## Ca3Ag3SiP2 (P-62m)
DFT (r2SCAN) results
E_f: -0.74 eV/atom

## TlThN (P4/nmm)
DFT (r2SCAN) results
E_f: -1.26 eV/atom

## brucite-type manganese(II) hydroxide
DFT (r2SCAN) results
E_f: -1.39 eV/atom
measured: formation enthalpy -166.2 kcal/mol (298 K)

## La3Pt8Ga3 (C2/m)
DFT (r2SCAN) results
E_f: -1.07 eV/atom

## Sn3SiO5 (P21)
hybrid DFT (HSE06) results
E_f: -1.72 eV/atom

## Nb5Ga3 (I4/mcm)
DFT (r2SCAN) results
E_f: -0.41 eV/atom
measured: formation enthalpy -212 kJ/mol (powder, high-temperature direct synthesis calorimetry)

## NaSr17Cu18P18 (P-3m1)
DFT (r2SCAN) results
E_f: -0.93 eV/atom

## BiCu3Se4 (I-42m)
DFT (r2SCAN) results
E_f: -0.23 eV/atom

## scheelite-type sodium dysprosium tungstate (I-4)
hybrid DFT (HSE06) results
E_f: -2.55 eV/atom

## MgMnTi2O6 (R3)
hybrid DFT (HSE06) results
E_f: -2.92 eV/atom

## Na3SbTe3 (P213)
r2SCAN+rVV10 results
E_f: -0.78 eV/atom

## GaAl3Sb4 (P-43m)
r2SCAN+rVV10 results
E_f: -0.23 eV/atom